1. iron ditelluride (FeTe2), (010)-oriented slab, around 9 angstroms thick, outermost tellurium swapped out for selenium: r²SCAN+rVV10 magnetization M 0.49 Bohr magnetons per atom
2. tetragonal FeMnSe2 (P-4m2, tetragonal): PBE magnetization M 0.87 Bohr magnetons per atom
3. tetragonal chromium disulfide (CrS2) (I-42d, tetragonal): LDA magnetization M 0.57 Bohr magnetons per atom
4. Co3Ag3Cu3In2Pd (P3m1): MS2 magnetization M 0.43 Bohr magnetons per atom
5. L10 iron palladium(110) slab, 3.8 Å thick film: PBEsol magnetization M 1.73 Bohr magnetons per atom
6. Cd2Mn3Te5 (R3m): PBEsol (remark: not the ground state) magnetization M 1.50 Bohr magnetons per atom
7. orthorhombic Co2Rh(001) slab (Immm, orthorhombic), 7.7 Å thick film: PBEsol magnetization M 1.42 Bohr magnetons per atom
8. rhombohedral Ga2AlTiO6 (R3, rhombohedral): WC magnetization M 0.10 Bohr magnetons per atom
9. Co3Ta, (0001)-oriented slab, around 10 angstroms thick, outermost cobalt swapped out for silver: PBE magnetization M 0.10 Bohr magnetons per atom
10. orthorhombic AuCo2Mn (Pmm2, orthorhombic): PBE magnetization M 1.74 Bohr magnetons per atom
11. hexagonal vanadium(II) selenide (VSe) (P63/mmc, hexagonal), (10-10) facet, 12.7 Å thick film: PBE magnetization M 1.02 Bohr magnetons per atom
12. CoIr (P4/mmm): r²SCAN+rVV10 magnetization M 0.76 Bohr magnetons per atom
13. cubic AlAgPtCo(110) slab (F-43m, cubic), 6.4 Å thick film: r²SCAN (remark: doubtful) magnetization M 0.42 Bohr magnetons per atom
14. wolframite nickel(II) tungstate(001) slab, 9.9 Å thick film: LAK magnetization M 0.33 Bohr magnetons per atom
15. PdNi (C2/m), (001) surface, 4.3 Å film: LDA magnetization M 0.54 Bohr magnetons per atom
16. monoclinic FeNi (C2/m, monoclinic): PBEsol magnetization M 1.61 Bohr magnetons per atom [experimental value: Fe0.5Ni0.5 (alloy, Fm-3m): saturation moment per atom 1.65 μB (magnetisation)]
17. rhombohedral GeCr2SiTe6 (R3, rhombohedral), 2D form, 4 monolayers: r²SCAN+rVV10 magnetization M 0.60 Bohr magnetons per atom
18. MnI2 (P-3m1), sheet, 1 layer: WC (remark: not the ground state) magnetization M 1.67 Bohr magnetons per atom
19. TiAl3O6 (R3): optB88-vdW magnetization M 0.10 Bohr magnetons per atom
20. rhombohedral titanium(III) bromide (TiBr3) (R-3, rhombohedral), 2D form, 1 layer thick: LDA magnetization M 0.25 Bohr magnetons per atom
21. CoNiAl2 (P4/mmm): PW91 magnetization M 0.13 Bohr magnetons per atom
22. α-cobalt metal(0001) slab, 10.1 Å thick film: LDA (VWN) magnetization M 1.67 Bohr magnetons per atom
23. orthorhombic IrCo3 (Pmm2, orthorhombic): r²SCAN magnetization M 1.58 Bohr magnetons per atom
24. TaMoIr2Si2 (Pmc21): PBE magnetization M 0.10 Bohr magnetons per atom
25. orthorhombic TaCrTe4 (Pmn21, orthorhombic): r²SCAN+rVV10 magnetization M 0.49 Bohr magnetons per atom
26. orthorhombic VTiO4(100) slab (Pmn21, orthorhombic), 5.8 Å thick film: r²SCAN magnetization M 0.17 Bohr magnetons per atom
27. MnFePdNiPt4 (Amm2): PBE magnetization M 1.17 Bohr magnetons per atom
28. tetragonal Co4Fe(110) slab (I4/mmm, tetragonal), 6.9 Å thick film: revPBE magnetization M 1.92 Bohr magnetons per atom
29. MnCoPdNi (Pmm2), (110) surface, 6.5 Å film: AM05 magnetization M 1.62 Bohr magnetons per atom
30. Co4NiPt3B4 (Amm2): PBEsol magnetization M 0.35 Bohr magnetons per atom
31. orthorhombic SnVO4(100) slab (Cmmm, orthorhombic), 13.0 Å thick film: vdW-DF-C09 magnetization M 0.17 Bohr magnetons per atom
32. Pt3Mn, (111)-oriented slab, around 9 angstroms thick, outermost manganese swapped out for molybdenum: PBEsol magnetization M 0.61 Bohr magnetons per atom